Computed values

* Rb2K2MgBi2 (space group R-3m): r2SCAN meta-GGA electron effective mass m* 0.18 m₀
* BaSr2Zn3O6 (space group C2): r2SCAN meta-GGA electron effective mass m* 0.38 m₀
* Mg2Cd5O7 (space group Imm2): PET-OMat-S (machine-learned potential) modulus of rigidity (Hill average) 26.60 GPa, Hill-averaged Young's modulus 73.07 GPa, isotropic Poisson ratio (VRH) 0.373, longitudinal acoustic velocity (polycrystalline average) 4.886 km s⁻¹, speed of sound (shear waves, polycrystal) 2.196 km s⁻¹, Θ_D (elastic) 295.5 K
* CaCoNiGe2 (space group P42/mmc): r2SCAN meta-GGA reflectance at 589 nm 44.39 %, optical constant n at 589 nm 2.154, extinction coefficient at 589 nm 2.355, optical constant n at 193 nm 1.744, extinction coefficient at 193 nm 1.856
* NbPt5Cu2 (space group I4/mmm): PET-OMAD-S (machine-learned potential) B_0 222 GPa
* MgBeMn2Te4 (space group Cm), +3% uniaxial strain along [010]: DFT (PBEsol) net spin moment 0.00 μ_B/atom
* TiMo6Cr (space group Cmmm): SevenNet-0 (machine-learned potential) modulus of rigidity (Hill average) 28.20 GPa, Hill-averaged Young's modulus 81.19 GPa, isotropic Poisson ratio (VRH) 0.440, longitudinal acoustic velocity (polycrystalline average) 5.373 km s⁻¹, speed of sound (shear waves, polycrystal) 1.763 km s⁻¹, Θ_D (elastic) 239.8 K
* B11 TiAu (space group P4/nmm), +3% biaxial strain in the (110) plane: r2SCAN meta-GGA lattice parameter along the a axis 3.345 angstrom, c-axis lattice parameter 6.273 angstrom, density 11.60 g/cm³, mean distance to the closest neighbouring atom 2.699 angstrom, minimum first-shell distance around Ti 2.699 angstrom, maximum distance from Ti to its first-shell neighbors 3.345 angstrom [measured: unstrained TiAu (P4/nmm): a = 3.335, c = 6.028 Å]